DFT results

formula & symmetry & case & functional & remark & result & lab value \\
\hline
CsRb$_2$Cl$_3$ & P-3m1, No. 164 & - & PET-OMAD-S (machine-learned potential) & - & transverse sound velocity v$_t$ of the polycrystalline aggregate 1.680 km/s; θ$_D$ from elastic constants 177.4 K & - \\
sinoite (disilicon dinitride oxide) & - & at 6 gigapascals & PBEsol & - & calculated smallest direct gap 5.383 eV & - \\
W$_3$Ni & Pm-3m, No. 221 & - & PBEsol & - & ν$_{VRH}$ 0.364; polycrystalline longitudinal sound velocity 4.837 km/s; transverse sound velocity v$_t$ of the polycrystalline aggregate 2.234 km/s; θ$_D$ from elastic constants 307.8 K & - \\
cubic potassium tantalate & - & -1.2% isotropic strain within the (001) plane & HSE06@PBE & - & calculated smallest direct gap 4.582 eV & unstrained KTaO3 (Pm-3m): smallest direct gap = 4.35 eV (single crystal, spectroscopic ellipsometry) \\
InB$_3$N$_4$ & P-43m, No. 215 & - & LDA & doubtful & harmonic mean of the directional hole effective masses 1.074 mₑ & - \\
ordered MoAs$_{0.5}$P$_{0.5}$ & P-6m2, No. 187 & - & r2SCAN & - & θ$_D$ from elastic constants 533.6 K & - \\
TaRu$_2$Al & P4/mmm, No. 123 & - & PBEsol & without LO-TO splitting & highest-frequency Γ mode without LO–TO splitting 326 1/cm & - \\
LiPt$_2$ & Fd-3m, No. 227 & - & PET-OMat-S (machine-learned potential) & - & volume per atom 17.1 Å^3/atom & volume = 18.29 Å³/atom (diffraction) \\
Ga$_2$BP$_3$ & P3m1, No. 156 & - & PET-MAD-S 1.6 (machine-learned potential) & without LO-TO splitting & highest-frequency Γ mode without LO–TO splitting 720 1/cm & - \\
NbRuSi & F-43m, No. 216 & lattice fixed to that of VRuSi & rev-vdW-DF2 & - & electronic density of states near the Fermi level (within about 0.2 eV) 1.055 states/eV per atom; Fermi-surface average of v$_F$ 3.662 10⁵ m/s & - \\
TiSiC2 & P3m1 & - & r2SCAN & - & a-axis length 3.237 Å; unit-cell parameter c 5.143 Å; crystallographic density D$_x$ 3.558 g/cc; mean nearest-neighbor separation 1.916 Å & - \\
B2 MgLa & - & uniaxial strain ∥ [001]: +1% & PET-OMat-S (machine-learned potential) & - & strain energy 0.107 meV/atom; uniaxial stress (+ tensile, − compressive) 0.119 GPa & - \\
phase III potassium nitrate & - & - & PBEsol & without LO-TO splitting & highest-frequency Γ mode without LO–TO splitting 1365 1/cm & - \\
TiAl3-type TaGa$_3$ & - & +1.2% isotropic strain within the (001) plane & PBEsol+SOC & doubtful & Fermi-surface average of v$_F$ 3.390 10⁵ m/s & - \\
TaNb & Pm-3m & on the lattice of TaMo & PBEsol & - & electron-phonon coupling constant λ 1.002; electron mean free path (EMFP) at 300 K 3.856 nm & unstrained TaNb (alloy, Im-3m): electron–phonon coupling constant = 0.708 (by McMillan's formula) \\
anti-NiAs-type niobium nitride & - & at 12 gigapascals & PBEsol & - & in-plane ρ$_0$ × λ (⊥ c) 23.25 10⁻¹⁶ Ω m²; c-axis resistivity–mean free path product 15.63 10⁻¹⁶ Ω m² & - \\
TiTaRu$_2$ & P4/mmm, No. 123 & - & SevenNet-l3i5 (machine-learned potential) & - & formation energy from the elements -0.58 eV per atom & - \\
bcc vanadium & - & - & PBEsol & - & a-axis length 2.959 Å; crystallographic density D$_x$ 6.529 g/cc; mean nearest-neighbor separation 2.563 Å; mean interatomic distance between vanadium and its 8 nearest neighbouring atoms 2.563 Å & a = 3.03 Å (bcc), density = 6 g/cm³ (cubic) \\
Zr$_2$RuB & P6$_3$/mmc, No. 194 & - & PBEsol & - & crystallographic density D$_x$ 7.657 g/cc; mean nearest-neighbor separation 2.474 Å; a-axis length 3.272 Å; unit-cell parameter c 13.77 Å; average nearest-neighbor distance at the 6-coordinate B site 2.384 Å & - \\
lutetium & P6$_3$/mmc, No. 194 & - & PBEsol & without LO-TO splitting & highest-frequency Γ mode without LO–TO splitting 127 1/cm & - \\
AlBP$_2$ & P-4m2, No. 115 & at 15 gigapascals & PBEsol & - & a-axis length 3.335 Å; unit-cell parameter c 5.090 Å; crystallographic density D$_x$ 2.926 g/cc; mean nearest-neighbor separation 2.036 Å; d$_{min}$(B–first shell) 1.966 Å; largest B–ligand distance in the first coordination shell 1.966 Å & - \\
thortveitite (scandium disilicate) & C2/m, No. 12 & - & LDA & - & formation energy from the elements -3.50 eV per atom & - \\
rock-salt CaSe & Fm-3m & +2% biaxial strain in the (001) plane & HSE06@PBE & - & calculated band-gap energy 3.15 eV & unstrained CaSe (Fm-3m): band gap = 3.85 eV \\
Si2GeSn & P-4m2 & -1% biaxial strain in the (001) plane & LDA & - & volume per atom 23.2 Å^3/atom & - \\